First-principles data

We ran HSE06 hybrid DFT on CaN6 in Fddd and found that its computed electronic band gap is 4.8 eV. When trigonal CaSr2O3 in P-3m1 (biaxial ε∥ = -1%, (0001) plane) is calculated with QSGW, the computed electronic band gap is 6.7 eV. In experiments on WS2 (R3m), the optical gap is 2.07 eV (3R). When rhombohedral WS2 is calculated with HSEsol, the computed electronic band gap is 1.5 eV. When monoclinic GaLi3Ca2 in Cm is calculated with HSE06 hybrid DFT, the computed electronic band gap is 0.0 eV. We ran HSE06 hybrid DFT on BaLaNO in Cm and found that its computed electronic band gap is 1.9 eV. Measurements on SiC (4H, P63mc) at ambient pressure find a band gap of 3.26 eV (indirect). When orthorhombic SiC in I2_12_12_1 (at 10 GPa) is calculated with HSE06 hybrid DFT (remark: doubtful: the k-points may have missed a band edge, or a crossing of bands), the computed electronic band gap is 0.2 eV. When cubic Ca3SbCl3 in Pm-3m is calculated with HSE06 hybrid DFT, the computed electronic band gap is 2.8 eV. When MgAg2GeS4 in I-42m is calculated with B3PW91, the computed electronic band gap is 2.3 eV. When tetragonal Rh2FeSc3 in P4/mmm is calculated with DFT (PBEsol), the computed electronic band gap is 0.0 eV. When ScZnRhO4 in Imma (+1.5% biaxial strain in the (100) plane) is calculated with HISS, the computed electronic band gap is 3.7 eV. When orthorhombic CuAu5 in Pmmm is calculated with r²SCAN+D4+SOC, the computed electronic band gap is 0.0 eV. We ran HSE06 hybrid DFT on hexagonal Mg3BN3 in P6_3/mmc (biaxial ε∥ = +0.5%, (11-20) plane) and found that its computed electronic band gap is 2.6 eV. Experiment gives HfO2 (phase not stated) a band gap of 6.0 eV (gate dielectric). When cotunnite HfO2 in Pnma (biaxial ε∥ = +1.2%, (001) plane) is calculated with DFT-LDA, the computed electronic band gap is 3.2 eV. When ZnLiN (F-43m) is measured, the band gap is 1.91 eV (at an unstated temperature). When cubic ZnLiN in F-43m is calculated with DFT-LDA, the computed electronic band gap is 0.9 eV. When cubic Rb2S in Fm-3m (using the K2S cell parameters) is calculated with DD-RSH-CAM, the computed electronic band gap is 4.5 eV. In the lab, unstrained InSb (ZnS type, F-43m) shows a band gap of 0.17 eV (298 K). We ran HSE06 hybrid DFT on wurtzite InSb (biaxial ε∥ = -4.5%, (0001) plane) and found that its computed electronic band gap is 0.3 eV. We ran HSE06 hybrid DFT on rhombohedral TlSiP in R3m and found that its computed electronic band gap is 0.4 eV. We ran HSE06 hybrid DFT on LaYGaGe in C2 and found that its computed electronic band gap is 0.0 eV. When tetragonal ordered Cd0.5Mg0.5S in P4/mmm is calculated with M05-2X, the computed electronic band gap is 3.9 eV. When Bi4Se3O4 in Amm2 (-1.2% biaxial strain in the (010) plane) is calculated with DD-RSH-CAM, the computed electronic band gap is 1.2 eV. We ran r2SCAN meta-GGA on trigonal ordered GeTe0.25Se1.75 in P3m1 and found that its computed electronic band gap is 0.0 eV. When cubic AlIrOsHf in F-43m (using the TiOsIrAl cell parameters) is calculated with B3LYP, the computed electronic band gap is 1.4 eV. We ran GLLB-SC on monoclinic Pb2SrO2I2 in C2/m (+3% (001) biaxial strain, out-of-plane dimension fixed) and found that its computed electronic band gap is 4.4 eV. We ran HSE06 hybrid DFT on trigonal Hg2Au2YMg in P-3m1 and found that its computed electronic band gap is 0.0 eV. When WRuIrRh in Pmmm (on the lattice of WRuIrCo) is calculated with mBEEF, the computed electronic band gap is 0.0 eV. When orthorhombic Cs2H2FBr3 in Fmm2 is calculated with DFT (PBEsol), the computed electronic band gap is 4.1 eV. We ran HSE06 hybrid DFT on BaMg4Sn2Si in P4/mmm (on the lattice of BaMg4Ge2Si) and found that its computed electronic band gap is 0.0 eV. When cubic GaBaH5 in F-43m is calculated with WC, the computed electronic band gap is 2.5 eV. When rhombohedral ordered TaSi1.5Ge0.5C2 in R3m (at 6 GPa) is calculated with DFT (PBEsol), the computed electronic band gap is 0.0 eV. When trigonal Zn2OCl2 in P-3m1 is calculated with HSE06+D3, the computed electronic band gap is 3.4 eV. We ran GW (G0W0 from HSE06) on TiSiO4 in P63mc and found that its computed electronic band gap is 7.7 eV. When monoclinic VRbCl6 in C2/m is calculated with TPSSh (remark: doubtful: it relaxed to a cell whose proportions differ from the given one's by over 8%), the computed electronic band gap is 1.7 eV.